zircon-type HoPO4
functional: PBE0
lattice constant a: 6.879 Å
lattice constant c: 5.984 Å
measured: a = 6.877, c = 6.018 Å (xenotime, single crystal, single-crystal X-ray diffraction)

β-Mg2Si, structure relaxed at the r²SCAN level
functional: G0W0 from r²SCAN
theoretical least direct gap: 2.67 eV
measured: smallest direct gap = 2.27 eV (antifluorite, E0 transition at k = 0, tentative assignment, electroreflectance)

SrB6 in Pm-3m
functional: DFT-r2SCAN
lattice constant a: 4.187 Å
measured: a = 4.193 Å

wurtzite ZnO in P63mc
functional: PBE+D3
remark: of the electrons alone, at long wavelengths
refractive index: 2.27
birefringence: 0.0133
measured: refractive index = 2.02, size of the birefringence = 0.016 (zincite, at 589 nm, natural crystal, 99.63% ZnO)

Zr2Co in I4/mcm
functional: revTPSS
net magnetic moment: 0.0 μB per atom

Na2Ti3O7 in P21/m
functional: r²SCANh
remark: without LO-TO splitting
highest zone-center phonon frequency: 930 cm⁻¹

Cr2(SO4)3 in R-3
functional: r²SCAN+rVV10
volume: 12 Å³ per atom
measured: volume = 12.30 Å³/atom (diffraction)

LaAu in Pnma
functional: PET-OMATPES (a learned potential that was trained on r²SCAN), at its own relaxed structure and not DFT's
formation energy: -0.9 eV per atom

Li2ZnGe in F-43m
functional: MS2
volume: 14 Å³ per atom
measured: volume = 14.28 Å³/atom (diffraction)

tetragonal KO2 in I4/mmm
functional: HSE06+D3
volume: 17 Å³ per atom
measured: volume = 18.16 Å³/atom (diffraction)

scheelite-type HfGeO4
functional: DFT-HSE06
elastic constant C33: 340 GPa
elastic constant C44: 84.3 GPa
elastic constant C66: 116 GPa

monoclinic LaVO4
functional: RPBE
remark: without LO-TO splitting
highest zone-center phonon frequency: 847 cm⁻¹
measured: highest zone-centre phonon = 874.1 cm⁻¹ (monoclinic monazite, powder, 300 K, Raman spectroscopy)

Fe2TiO4 in Imma
functional: DFT-PBE
bulk modulus: 160 GPa
measured: Fe2TiO4 (spinel (low-pressure phase), Fd-3m): bulk modulus = 144 GPa (powder, 300 K, equation-of-state fit to XRD volumes)

chalcopyrite ZnSnAs2
functional: rev-vdW-DF2
lattice constant a: 5.899 Å
lattice constant c: 11.855 Å
measured: a = 5.851, c = 11.704 Å (chalcopyrite, 298 K)

FeB-type ThSi
functional: rVV10
volume: 25 Å³ per atom
measured: volume = 24.08 Å³/atom (diffraction)

In4(P2S6)3 in P21/c
functional: rev-vdW-DF2
theoretical least direct gap: 1.47 eV

Li3Al2 in R-3m
functional: DFT-PBEsol
lattice constant a: 4.430 Å
lattice constant c: 14.011 Å
measured: a = 4.508, c = 14.259 Å

orthorhombic perovskite SrPbO3
functional: LAK
volume: 15 Å³ per atom
measured: volume = 14.54 Å³/atom (diffraction)

La2Zr2O7 in Fd-3m
functional: PBE0
formation energy: -3.7 eV per atom
measured: formation enthalpy = -4102 kJ/mol (powder, 298 K, high-temperature oxide melt drop solution calorimetry)

bytízite (Cu3SbSe3)
functional: BEEF-vdW
theoretical band gap: 0.7 eV
measured: band gap = 0.95 eV (powder, 295 K, optical absorption edge)

B2 MgAg in Pm-3m
functional: DFT-r2SCAN
cohesive energy: 2.51 eV per atom

LaSbS2Br2 in P21/c
functional: DFT-PBE
volume: 31 Å³ per atom
measured: volume = 28.48 Å³/atom (diffraction)

Cs2HgCl4 in Pnma
functional: B3LYP
volume: 41 Å³ per atom
measured: volume = 35.76 Å³/atom (295 K, diffraction)

1T-ZrS2 in P-3m1
functional: DFT-PBEsol
formation energy: -1.6 eV per atom
measured: formation enthalpy = -577.4 kJ/mol, or -1.995 eV/atom (hexagonal, 298 K)